Computed values

Task: estimate the SCAN result for I2O5 (P21/c) (+1.5% biaxial strain in the (010) plane).
Answer: computed min. direct gap 3.116 eV

Task: estimate the PBE+D3(BJ) result for ordered W₀.₇₅Mo₀.₂₅S₀.₅Se₁.₅ (P3m1, No. 156).
Answer: E_f -0.69 eV/atom

Q: What does PBEsol give for rocksalt tin monosulfide (Fm3̄m, No. 225) (remark: doubtful; without LO-TO splitting)?
A: The top zone-centre optical mode is 38 1/cm.

Task: estimate the PBE result for MnFeCo3Pd3 (P4mm).
Answer: net spin moment 1.61 Bohr magnetons per atom

Task: estimate the EAM (force field) result for PtAg₃ (Pm3̄m, No. 221).
Answer: longitudinal acoustic velocity (polycrystalline average) 3.849 km s⁻¹, S-wave velocity of the polycrystalline material 1.809 km s⁻¹ and θ_D from elastic constants 240.9 K

Q: What does PET-OMat-S (machine-learned potential) give for beta-magnesium arsenide (P3̄m1, No. 164)?
A: The V/N is 21.6 Å³/atom.
Experiment gives Mg3As2 (Pn-3m) a volume of 22.70 Å³/atom (diffraction).

Task: estimate the LDA result for MgCu₃O₄ (P4mm, No. 99) (using the MgSn₃O₄ cell parameters).
Answer: DOS near E_F (about ±0.2 eV) 0.333 states/eV per atom

Q: What does MS2 give for Mo₃O (P3̄1c, No. 163)?
A: The DOS near E_F (about ±0.4 eV) is 0.772 states/eV per atom.

Q: What does rigid-ion Morse (force field) give for Mg2TiSiO6 (R3) (+1.2% uniaxial strain along [11-20])?
A: The V/N is 9.6 Å³/atom.

Q: What does LDA give for Cs₄WTeO₆ (P3, No. 143) (remark: doubtful)?
A: The hole effective mass m_h* harmonically averaged over directions is 1.264 m₀.

Task: estimate the HSE06 result for GaAl₂As₃ (P3m1, No. 156) (using the GaAl₂P₃ cell parameters).
Answer: computed min. direct gap 2.608 eV

Q: What does PW91 give for PtNiGe₂ (Pmn2₁, No. 31) (uniaxial [001] strain of +3%) (remark: doubtful: it includes the strain energy of another functional's geometry)?
A: The strain energy per atom is 3.976 meV/atom.